When Ag3CuCo2Sn2 (space group Amm2) is calculated with r2SCAN, the net moment is 0.4 μB/atom.
We ran r2SCAN+rVV10 on CrSBr (chromium sulfur bromide) (space group Pmmn) (under 6 GPa) and found that its net moment is 1.0 μB/atom. In the lab, CrSBr (orthorhombic layered van der Waals, Pmmn) at ambient pressure shows a saturation moment per atom of 0.9167 μB (single crystal, in a saturating field, magnetization).